DFT results

| Formula | Symmetry | System | experimental value | Theory | Remark | Volume [A^3/atom] |
|---|---|---|---|---|---|---|
| monoclinic ordered AuInSe1.5S0.5 | Pm, no. 6 | - | - | rVV10 | - | 27 |
| tetragonal AgCs5Cl4 | I4/mmm, no. 139 | under uniaxial strain of +1.6% in the [001] direction | - | r2SCAN meta-GGA | - | 45 |
| orthorhombic ordered HfSn0.5Ge0.5O4 | Cmmm, no. 65 | - | - | PET-MAD-S 1.6 (machine-learned potential) | - | 12 |
| rhombohedral Al2NP | R3m, no. 160 | - | - | PET-OMat-S (machine-learned potential) | - | 15 |
| MgZnSi2Sb3P | P1 | - | - | PET-MAD-S 1.6+D3(BJ) (machine-learned potential) | - | 26 |
| orthorhombic NiSbO2 | C2221, no. 20 | under uniaxial strain of +1% in the [100] direction | - | r2SCAN meta-GGA | - | 14 |
| trigonal Nb2TaTiC2 | P3m1, no. 156 | - | - | PET-OMAD-S (machine-learned potential) | - | 14 |
| orthorhombic V3NbC4 | Pmm2, no. 25 | - | - | HSE06 hybrid DFT | - | 12 |
| rhombohedral BiSr2Cl | R-3m, no. 166 | - | - | DFT (PBEsol) | - | 34 |
| rhombohedral Cd2YPO6 | R-3, no. 148 | - | - | SevenNet-l3i5+D3(BJ) (machine-learned potential) | - | 11 |
| monoclinic ScSrBaSbO6 | Cm, no. 8 | - | - | HSE06 hybrid DFT | - | 13 |
| TiCuAl2 | P4/mmm | - | - | r2SCAN meta-GGA | - | 14 |
| La2AgIn3 | P3m1 | at 1.5 GPa | - | PET-MAD-S 1.6 (machine-learned potential) | - | 26 |
| trigonal Zn4CdMgS6 | P3m1, no. 156 | - | - | r2SCAN+D3(BJ) | - | 21 |
| orthorhombic WSc2N4 | Fddd, no. 70 | - | - | MS-B86bl | - | 13 |
| hexagonal ScYCSe | P-6m2, no. 187 | - | - | HSE06 hybrid DFT | - | 18 |
| orthorhombic SnGaAu2Sr | Imm2, no. 44 | - | - | r2SCAN meta-GGA | - | 23 |
| orthorhombic ZnBa | Cmcm, no. 63 | - | - | DFT-LDA | doubtful: it relaxed to a cell whose proportions differ from the given one's by over 8% | 29 |
| ZnTe | P6422 | - | ZnTe (F-43m): volume 28.22 Å³/atom (diffraction) | PET-OMAD-S (machine-learned potential) | - | 25 |
| tetragonal HgK2Se2 | I4/mmm, no. 139 | - | - | r2SCAN meta-GGA | - | 38 |
| tetragonal NiRhLa2B2N2 | P-4m2, no. 115 | - | - | r2SCAN meta-GGA | - | 13 |
| AuB4 | R-3m | - | - | DFT (PBEsol) | - | 9 |
| WC-type MoC | - | +1% biaxial strain parallel to (10-10) | - | r2SCAN meta-GGA | - | 10 |
| half-Heusler PtHfGe | - | at a pressure of 5 GPa | - | DFT-LDA | - | 18 |
| cubic SbRh3 | Pm-3m, no. 221 | +1.2% biaxial strain parallel to (001) | - | DFT-LDA | - | 15 |
| tetragonal Ga4Ni3CoGe4 | I-42m, no. 121 | - | - | r2SCAN meta-GGA | - | 14 |
| trigonal Ga4N3As | P3m1, no. 156 | under uniaxial strain of +1.5% in the [1-100] direction | - | r2SCAN meta-GGA | - | 14 |
| monoclinic MoCo2VTa2 | C2/m, no. 12 | - | - | DFT (PBEsol) | - | 14 |
| cubic AgCu7P4 | P-43m, no. 215 | - | - | HSE06 hybrid DFT | - | 14 |
| In3Al2N5 | I-4m2 | - | - | r2SCAN+D4 | - | 13 |
| orthorhombic SiC | I212121, no. 24 | -0.5% biaxial strain parallel to (001) | unstrained SiC (R3m): volume 10.33 Å³/atom (diffraction) | non-SCC DFTB (tight binding) | - | 12 |
| hexagonal InHf2N | P63/mmc, no. 194 | +2% biaxial strain parallel to (11-20) | - | PET-MAD-S 1.6 (machine-learned potential) | - | 17 |